Crystal	Symmetry	System	experimental value	Method	Remark	Volume [Å³ per atom]
MnGa4	Im-3m	-1% biaxial strain in the (001) plane	-	HISS	-	18.0
Al<sub>3</sub>In<sub>2</sub>As<sub>5</sub>	Imm2	-	-	r²SCAN+rVV10	-	24.7
AlSiCN	P3m1	-0.8% uniaxial strain along [11-20]	-	AM05	-	10.4
LaAg<sub>2</sub>Al<sub>2</sub>	I4/mmm	at 3 GPa	-	PET-OMAD-S (machine-learned potential)	doubtful: it relaxed to a cell whose proportions differ from the given one's by over 8%	19.9
YCuSe2	R-3m	-	-	PBEsol+U	-	28.3
RbPS<sub>3</sub>	Immm	-	-	GGA-PBEsol	-	27.1
RbMgInBr<sub>6</sub>	P312	-	-	PET-OMAD-S (machine-learned potential)	-	35.0
Cd<sub>3</sub>Zn<sub>4</sub>Se<sub>7</sub>	R3m	+1% biaxial strain in the (0001) plane	-	HSE	-	25.9
C54 TiSi<sub>2</sub>	Fddd	+0.8% biaxial strain in the (100) plane	unstrained TiSi2 (Fddd): volume = 14.14 Å³/atom (diffraction)	GGA-PBEsol	-	14.0
CuAgGe2N2O2	Pm	-	-	r²SCAN+D3(BJ)-ATM	-	13.8
CdS	Cmc2<sub>1</sub>	-	CdS (F-43m): volume = 24.81 Å³/atom (diffraction)	PET-OMAD-S (machine-learned potential)	-	24.8
CN2OS2	P212121	at 1 GPa	-	HSE06+D3(BJ)	-	16.3
Mg<sub>2</sub>Sc<sub>6</sub>N	Fm-3m	-	-	MACE-MPA-0 (machine-learned potential)	-	21.5
1T-ZrTe<sub>2</sub>	-	+2% uniaxial strain along [11-20]	-	LDA	-	28.9
LuTaGe<sub>4</sub>	Amm2	-	-	HSE	-	18.1
RuIr<sub>3</sub>	Pm-3m	-	-	r²SCAN	-	14.0